| crystal | case | method | remark | highest-frequency Γ mode without LO–TO splitting [cm⁻¹] | lab value |
|---|---|---|---|---|---|
| B1 AgCl | uniaxial strain ∥ [001]: -0.8% | PBE | without LO-TO splitting | 103 | unstrained AgCl (Fm-3m): highest zone-centre phonon 105 cm⁻¹ (290 K, far-infrared reflection) |